First-principles data

Q: What does revPBE give for NaCl?
A: The calculated E_gap is 5.04 eV.
In experiments on it, the band gap is 9.0 eV (approximate, optical absorption).

Task: estimate the HSEsol result for ZrSiC₂ in P6₃mc.
Answer: calculated E_gap 1.48 eV

Q: What does PBE0 give for ScGaAl₂N₄ in P4̄2m (applied [001]–[100] shear of +0.75%)?
A: The calculated E_gap is 5.07 eV.

Task: estimate the DFT (r2SCAN) result for TiNbMo4 in P2/m.
Answer: calculated E_gap 0.00 eV

Task: estimate the DFT (PBEsol) result for CrMoN₂ in P3̄m1 (-1.2% isotropic strain within the (0001) plane) (remark: doubtful).
Answer: calculated E_gap 0.00 eV

Q: What does LAK give for HfTiN2 in P4/mmm (+3% biaxial strain in the (001) plane, other dimensions held)?
A: The calculated E_gap is 0.00 eV.

Q: What does hybrid DFT (HSE06) give for Mg2SSe in P-4m2?
A: The calculated E_gap is 3.74 eV.

Task: estimate the PBE+U result for Cu₂InGaO₄ in P3̄m1.
Answer: calculated E_gap 0.43 eV

Q: What does GW (G0W0@PBE) give for AlSb in F-43m?
A: The calculated E_gap is 1.66 eV.
Experimentally, it has a band gap of 1.58 eV (zincblende, 300 K).

Q: What does DFT (r2SCAN) give for MnFeCo2 in P4mm (+1% uniaxial strain along [100], other dimensions held)?
A: The calculated E_gap is 0.00 eV.

Task: estimate the DFT (r2SCAN) result for an ultrathin sheet of InBr.
Answer: calculated E_gap 2.92 eV

Q: What does LAK give for V₂Al₅ in P4/mbm ((001) biaxial strain, ε∥ = +1%, ε⊥ = 0)?
A: The calculated E_gap is 0.00 eV.

Q: What does r2SCAN+rVV10 give for Na3Sb in P63/mmc (on the lattice of Na3As)?
A: The calculated E_gap is 1.48 eV.
In experiments on unstrained Na3Sb (α, P63/mmc), the band gap is 1.1 eV.

Q: What does HSE03 give for GaAl₂BAs₄ in Pm?
A: The calculated E_gap is 0.94 eV.

Task: estimate the HSE06@PBE result for MgAl₂O₄ in R3m ((0001) biaxial strain, ε∥ = -1.5%, ε⊥ = 0).
Answer: calculated E_gap 6.43 eV

Q: What does HSE06@PBE give for TaNbO₅ in Cm?
A: The calculated E_gap is 4.66 eV.

Q: What does B3LYP give for ordered Sc₀.₇₅Al₀.₂₅N in P4̄3m (uniaxial [110] strain of +1.5%)?
A: The calculated E_gap is 4.07 eV.

Task: estimate the DFT (PBE) result for InB₃O₆ in C2 (at the lattice parameters of BiB₃O₆).
Answer: calculated E_gap 1.95 eV

Task: estimate the HSE06@PBE result for beta-Ge₃N₄ in P6₃/m (+3% isotropic strain within the (0001) plane).
Answer: calculated E_gap 2.79 eV

Task: estimate the DFT (PBEsol) result for ordered Ga₀.₂₅Al₀.₇₅N in C2/m.
Answer: calculated E_gap 2.72 eV
As measured, Ga0.25Al0.75N (alloy, wurtzite, P63mc) has a band gap of 5.25 eV (film, 300 K, deep-UV photoluminescence).

Q: What does GW (G0W0@PBE) give for 1T-HfS₂ in P3̄m1 (-0.5% isotropic strain within the (0001) plane)?
A: The calculated E_gap is 1.77 eV.
Measurements on unstrained HfS2 (1T octahedral layered, P-3m1) find a band gap of 1.96 eV.

Q: What does DFT (PBEsol) give for Hg₃S₂Se in I4̄m2 (at the lattice parameters of Cd₃S₂Se)?
A: The calculated E_gap is 0.00 eV.

Task: estimate the PBE+D3(BJ)+SOC result for Al₄P₂AsSb in Pmm2 (uniaxial [100] strain of +1.5%, laterally clamped).
Answer: calculated E_gap 0.72 eV

Task: estimate the DFT (LDA) result for P-AuBr (+2.4% isotropic strain within the (001) plane).
Answer: calculated E_gap 1.47 eV

Q: What does B3PW91 give for AlNbTe₄ in I222?
A: The calculated E_gap is 1.42 eV.

Q: What does HSE06@PBE give for ordered MgS₀.₈₇₅Se₀.₁₂₅ in P3m1?
A: The calculated E_gap is 3.72 eV.

Q: What does HSE06@PBE give for ordered Si₀.₅Ge₂.₅N₄ in Pm?
A: The calculated E_gap is 3.74 eV.

Q: What does rev-vdW-DF2 give for Ba₃ZrTi₂O₉ in Pmm2 (applied [010]–[100] shear of +1.12%) (remark: doubtful: the cell may not be fully relaxed)?
A: The calculated E_gap is 2.08 eV.

Q: What does hybrid DFT (HSE06) give for YGaN2 in P3m1?
A: The calculated E_gap is 1.91 eV.

Q: What does PBE0@PBE give for HfSnTe₄ in I4̄ (-1.2% isotropic strain within the (001) plane)?
A: The calculated E_gap is 1.52 eV.

Q: What does DFT (PBE) give for BaCu₂PBr in I4mm?
A: The calculated E_gap is 0.17 eV.

Q: What does rev-vdW-DF2 give for Pd₃In₄Sn in P4mm?
A: The calculated E_gap is 0.00 eV.